Calculated properties

When GaCd2AgS4 (I-42m, No. 121) is calculated with DFT (PBEsol) (remark: doubtful), the average electronic part of the relative permittivity is 6.913, the average lattice thermal conductivity at 300 K is 3.189 W/m-K, the κph(300 K) perpendicular to the c axis is 3.282 W/m-K, the isotropic average of the lattice thermal conductivity tensor at 300 K in the absence of isotopic disorder is 3.225 W/m-K and the direction-averaged n(0) is 2.629.
When KRbAg2ZrTe4 (P2) is calculated with DFT (PBEsol) (remark: doubtful), the average electronic part of the relative permittivity is 6.674 and the direction-averaged n(0) is 2.583.
When PbCdTeO6 (P312, No. 149) is calculated with DFT (PBEsol) (remark: doubtful), the average electronic part of the relative permittivity is 5.170 and the direction-averaged n(0) is 2.274.
We ran DFT-LDA on ZrAu2Cl6 (P-3m1, No. 164) (remark: doubtful) and found that its average electronic part of the relative permittivity is 4.545 and its direction-averaged n(0) is 2.132.
We ran DFT (PBEsol) on Ag2Hf2NbPO10 (C2) and found that its average electronic part of the relative permittivity is 4.145 and its direction-averaged n(0) is 2.036.
When KBrI2 (P63/mmc) is calculated with DFT (PBEsol), the average electronic part of the relative permittivity is 3.709 and the direction-averaged n(0) is 1.926.
When Cu3PS4 (Pmn21) is calculated with DFT (PBEsol) (remark: doubtful), the average electronic part of the relative permittivity is 10.24 and the direction-averaged n(0) is 3.200.
We ran DFT (PBEsol) on ZnSrSeO5 (C2/c, No. 15) (remark: doubtful) and found that its average electronic part of the relative permittivity is 4.746 and its direction-averaged n(0) is 2.179.
When zinc-blende SrO (F-43m) is calculated with DFT-LDA, the average electronic part of the relative permittivity is 3.469, the direction-averaged n(0) is 1.863 and the birefringence (ne − no) is 0.000. Measurements on SrO (Fm-3m) find an electronic permittivity of 3.46. Measurements on SrO (rock-salt, Fm-3m) find a refractive index of 1.88 (at 535 nm).
When Zr2Rh2AsP (P-4m2) is calculated with DFT (PBEsol), the average electronic part of the relative permittivity is 16.36 and the direction-averaged n(0) is 4.044.
When TaAlCa2O6 (Fm-3m, No. 225) is calculated with r2SCAN meta-GGA, the average electronic part of the relative permittivity is 4.024, the direction-averaged n(0) is 2.006 and the birefringence (ne − no) is 0.000.
We ran DFT (PBEsol) on Cd2MgSbClI2 (Pm, No. 6) (remark: doubtful) and found that its average electronic part of the relative permittivity is 5.515 and its direction-averaged n(0) is 2.349.